Simulation summary

Pb5Sn2Se7 in Immm, Immm order with 48% unlike pairs
functional: BLYP
remark: doubtful: it includes the strain energy of another functional's geometry
total energy with respect to the Immm configuration with 43% unlike-atom pairs: 0.027 meV atom⁻¹

Cd₅Hg₂S₆Se in R3m, no. 160
functional: Stillinger-Weber (force field)
bulk modulus B: 61 GPa

BaCaPt in P4/nmm, no. 129
functional: SOGGA
V/N: 29.6 A^3/atom

W₂Mo₂Se₃Te₅ in Cm, no. 8, under 8 GPa pressure
functional: r²SCAN+rVV10
V/N: 21.0 A^3/atom

Ca6SnSiO2 in P4/mmm
functional: LDA
calculated VBM–CBM gap: 0.00 eV

Mg4Pd3Zn in R-3m
functional: optPBE-vdW
calculated VBM–CBM gap: 0.00 eV

ScO2 in P42/mnm
functional: r²SCAN+rVV10
density of states within about 0.2 eV of the Fermi energy: 1.298 states/eV per atom
E − E(C2/m): 491.3 meV atom⁻¹

Cd₂Hg₂Zn₄SeS₇ in Pm, no. 6, +3% [010]/[001] shear strain
functional: r2SCAN
mean nearest-neighbour distance: 2.392 Å
shortest Zn nearest-neighbour distance: 2.313 Å
longest Zn bond length in the first coordination shell: 2.491 Å

GaBN2 in P-4m2, +1% uniaxial strain along [110]
functional: LDA
remark: doubtful: the result may have an error that comes from the set-up or the analysis
electron band mass: 0.46 m_e

A15 V₃Ge in Pm3̄n, no. 223, +3.38% [001]/[110] shear strain
functional: WC
density of states within about 0.2 eV of the Fermi energy: 1.510 states/eV per atom

NbMoC2 in P-62m
functional: r²SCAN+D3(BJ)-ATM
formation energy from the elements: -0.23 eV/atom

PdTeBr in C2/m, no. 12
functional: r²SCAN+rVV10
⟨d_NN⟩ (Te site, 3-fold coordination): 2.675 Å

MgLa2CoO6 in R-3, +0.8% uniaxial strain along [0001]
functional: PBEsol+SOC
total magnetic moment per atom: 0.10 Bohr magnetons per atom

PtPd2Mg in P4/mmm
functional: r2SCAN
density of states within about 0.4 eV of the Fermi energy: 0.779 states/eV per atom

Mn₂AlGaN in P4/mmm, no. 123
functional: PBEsol
bulk modulus B: 121 GPa

Hg₂Sn₂STe₃ in Pmmm, no. 47
functional: PBEsol
formation energy from the elements: -0.21 eV/atom

FeZn₆ in Fm3̄m, no. 225, collinear AFM, moments changing sign from one (111) plane to the next
functional: MS-B86bl
remark: doubtful: it includes the strain energy of another functional's geometry
ΔE relative to the FM-initialized calculation: 43.09 meV per Fe atom

Cu₃Ga₂Sb in P4/mmm, no. 123
functional: PET-OMAD-S (machine-learned potential)
remark: doubtful: it relaxed to a cell whose proportions differ from the given one's by over 8%
single-crystal elastic constant C11: 80.07 GPa
single-crystal elastic constant C12: 95.62 GPa
single-crystal elastic constant C13: 79.91 GPa
single-crystal elastic constant C33: 116.3 GPa
single-crystal elastic constant C44: -0.66 GPa

NiIn₄ in I4/mmm, no. 139
functional: PET-OMat-S (machine-learned potential)
formation energy from the elements: 0.00 eV/atom

Ru₄CoPt₃Al₈ in I4/mmm, no. 139
functional: r²SCAN-L
calculated VBM–CBM gap: 0.00 eV

Hf₂Zr₂S₇Se in P3m1, no. 156
functional: mTASK
calculated E_g^dir: 1.866 eV

Pb4SnSe5 in R-3m, at 3 GPa
functional: HSE06
calculated VBM–CBM gap: 0.28 eV

carbon ditelluride in R3̄m, no. 166
functional: HSE06+D3
calculated VBM–CBM gap: 1.85 eV

Ga2TeSe in P-6m2, P-6m2 order with 0% unlike pairs
functional: GW (G0W0@r²SCAN)
calculated VBM–CBM gap: 1.49 eV
measured: GaTe0.5Se0.5 (alloy, monoclinic, C2/m): band gap 1.8 eV (nanostructure, photoluminescence)